1. chalcopyrite zinc tin antimonide: HSEsol calculated E<sub>gap</sub> 0.7 eV; vs observed: band gap 0.4 eV (chalcopyrite, 298 K)
2. WMoSi4 [Cmmm]: DFT-LDA (remark: doubtful) DOS near E<sub>F</sub> (about ±0.2 eV) 0.087 states/eV per atom
3. ZrTaW<sub>2</sub>Si<sub>8</sub> [No. 21]: SCAN DOS near E<sub>F</sub> (about ±0.4 eV) 0.315 states/eV per atom
4. hexagonal diamond tin [No. 194], (0001) face, H-terminated 11.4 Å slab: r²SCAN (remark: doubtful: the gap is so narrow that the bands may be crossed or inverted) calculated E<sub>gap</sub> 0.1 eV; vs observed: bulk Sn (Fd-3m): band gap 0 eV (at an unstated temperature)
5. HfZr<sub>4</sub>TiN<sub>6</sub> [No. 8], Se<sub>N</sub> (site 4 of 6), 8.33% Se-doped: GGA-PBE DOS near E<sub>F</sub> (about ±0.4 eV) 0.342 states/eV per atom
6. alpha-PbO2-type germanium dioxide [No. 60], (1 0 0) face, film thickness 6.5 Å: PBE+D3(BJ) electron affinity (EA) 6.2 eV
7. Ni2MnGa [I4/mmm], (100) surface, 7.5 Å film: SevenNet-l3i5 (machine-learned potential) specific surface energy 1.6 J/m^2
8. TiNbO<sub>4</sub> [No. 65], (0 1 0) face, film thickness 10.0 Å: MACE-MPA-0 (machine-learned potential) specific surface energy 0.5 J/m^2
9. Bi4S3Se3 [C2/m], sheet, 1 layer: PBE+D3 calculated lowest direct bandgap 1.414 eV
10. ordered In<sub>0.5</sub>Ga<sub>0.5</sub>Se [No. 187], Al<sub>Ga</sub>, on 1 of 8 sublattice sites: HSE06@PBE calculated largest spacing between adjacent energy levels near the Fermi level 1.141 eV, calculated HOMO-LUMO energy gap ΔE<sub>HL</sub> 1.141 eV
11. Au, (001) film, about 12 Å thick: GGA-PBE a-axis length 3.320 Å, mean nearest-neighbour distance 2.829 Å, thickness between the outermost atoms 9.656 Å
12. ordered MgS<sub>0.5</sub>Se<sub>0.5</sub> [No. 160], (11-20) face, film thickness 18.2 Å: r²SCAN (remark: doubtful: it includes the strain energy of another functional's geometry) specific surface energy 0.6 J/m^2
13. CSi<sub>5</sub> [No. 187], V<sub>C</sub><sup>0</sup>, supercell size: 36 atoms: r²SCAN (remark: doubtful: a label or description may not fit the structure that was computed) DOS near E<sub>F</sub> (about ±0.4 eV) 0.199 states/eV per atom
14. β-brass (CuZn) [Pm-3m], (110) surface, 18.8 Å film: PBEsol+D3(BJ) (remark: doubtful: it includes the strain energy of another functional's geometry) specific surface energy 2.3 J/m^2
15. CaFe<sub>2</sub>P<sub>2</sub> [No. 139], (1 0 0) face, film thickness 3.8 Å: GGA-PBEsol mean nearest-neighbour distance 2.332 Å, slab thickness between the outermost nuclei 2.057 Å, shortest interatomic distance d<sub>min</sub> 2.205 Å
16. InGaBi2 [P-4m2]: GGA-PBEsol a-axis length 4.784 Å, c 4.793 Å, ρ 9.122 g cm⁻³, mean nearest-neighbour distance 3.063 Å, shortest interatomic distance d<sub>min</sub> 3.063 Å
17. Ta5As4 [I4/m], neutral Ta vacancy (12-fold site), 27-atom cell, As-rich: r²SCAN (remark: doubtful: it includes the strain energy of another functional's geometry) E<sub>form</sub> 1.8 eV
18. ordered GaAs<sub>0.2</sub>Sb<sub>0.8</sub> [No. 44], (1 0 0) face, film thickness 6.5 Å: GGA-PBE electron affinity (EA) 4.5 eV
19. Ga<sub>2</sub>AlAs<sub>3</sub> [No. 44], (1 0 0) face, film thickness 10.0 Å: GGA-PBE electron affinity (EA) 4.2 eV
20. β-silicon carbide, (1 1 0) face, H-terminated 15.4 Å slab: HSE06@PBE electron affinity (EA) 3.0 eV
21. ordered WS<sub>1.5</sub>Se<sub>0.5</sub> [No. 6], 2D form, 2-layer-thick film: HSE06@PBE calculated E<sub>gap</sub> 1.9 eV
22. indium [No. 229]: GGA-PBE DOS near E<sub>F</sub> (about ±0.4 eV) 0.483 states/eV per atom, c<sub>11</sub> 29.12 GPa, c<sub>12</sub> 36.80 GPa, c<sub>44</sub> 5.33 GPa
23. ordered AlP<sub>0.5</sub>As<sub>0.5</sub> [No. 31]: PET-OMAD-S (machine-learned potential) ΔH<sub>f</sub> -0.5 eV per atom
24. Ti3Cu2Al [Pmmn], (010) surface, 12.5 Å film: DFT-LDA calculated E<sub>gap</sub> 0.0 eV
25. manganese aluminum boride MAB phase, Mo<sub>Mn</sub>, on 1 of 10 sublattice sites: GGA-PBE energy of substitution 0.5 eV
26. ordered AlSe<sub>0.5</sub>S<sub>0.5</sub> [No. 160], 2D form, 2-layer-thick film: PBEsol+D3 (remark: doubtful) IP 5.8 eV
27. InAlP2 [P3m1]: MACE-MPA-0 (machine-learned potential) atomic volume 24 A^3/atom
28. FeCo<sub>2</sub>Pt [No. 12], Ni<sub>Co</sub>, 5.56% Ni-doped: DFT-LDA a-axis length 8.325 Å, unit-cell edge length b 2.580 Å, c 4.396 Å, average nearest-neighbor distance at the 12-coordinate dopant site 2.545 Å, volumetric strain based on volume per atom -0.021 %
29. Cu2Al3 [P-3m1]: DFT-LDA (remark: doubtful: it includes the strain energy of another functional's geometry) ΔH<sub>f</sub> -0.2 eV per atom
30. Mg2Zn3O5 [Cm], neutral Mg-on-Zn antisite (site 1 of 3), 30-atom cell: r²SCAN mean outward NN displacement Δr around the defect -0.017 Å, maximum atomic displacement in the host lattice 0.018 Å
31. Al<sub>2</sub>Cu [No. 164], (11-20) face, film thickness 5.7 Å: PET-OMat-S (machine-learned potential) specific surface energy 1.1 J/m^2
32. ordered K<sub>0.5</sub>Na<sub>0.5</sub>H [No. 123]: AM05 calculated E<sub>gap</sub> 2.4 eV